First-principles data

wurtzite InSb (P6₃mc) | DFT (PBE) (remark: doubtful) | elastic constant C44 15.57 GPa | Poisson's ratio (Hill average) 0.293 | Vickers hardness (empirical estimate) 2.699 GPa | longitudinal speed of sound in a polycrystal 3.357 km/s | transverse speed of sound in a polycrystal 1.816 km/s | elastic Debye temperature 182.3 K [experiment: InSb (F-43m): Poisson's ratio = 0.298 (isotropic average of measured elastic constants), longitudinal speed of sound = 3.8 km/s, transverse speed of sound = 1.91 km/s (293 K), Debye temperature = 202 K; InSb (sphalerite, F-43m): Knoop hardness = 2.2 GPa (25 g load)]
monoclinic Pd₃Pt₂NiSi₃ (Pm) | DFT-LDA | density of states within about 0.2 eV of the Fermi level 0.212 states/eV per atom
alpha-Cs₃Sb₂Cl₉ (P321), external pressure of 8 GPa | revPBE+D3(BJ) | hole mass (harmonic mean over directions) 0.754 m_e
trigonal Pt₆GeSi₂ (P31m) | DFT-LDA | theoretical band gap 0.00 eV
rhombohedral InCrO₃ (R3c), (112̄0) plane strained biaxially by +2% | HSE06 hybrid DFT | theoretical band gap 3.40 eV
rhombohedral CuAuO₂ (R3̄m) | r2SCAN meta-GGA | density of states within about 0.2 eV of the Fermi level 0.456 states/eV per atom | mean Fermi velocity 3.471 10⁵ m/s
monoclinic Ge₃SiO₈ (P2/m), (010) plane strained biaxially by +1.6% | PW91 | mean electron effective mass 0.28 electron masses
ThCr2Si2-type BaNi₂As₂, -1.2% [110] uniaxial strain | DFT (PBEsol) | density of states within about 0.2 eV of the Fermi level 0.760 states/eV per atom | energy relative to the unstrained cell 0.385 meV/atom | uniaxial stress, positive in tension -0.576 GPa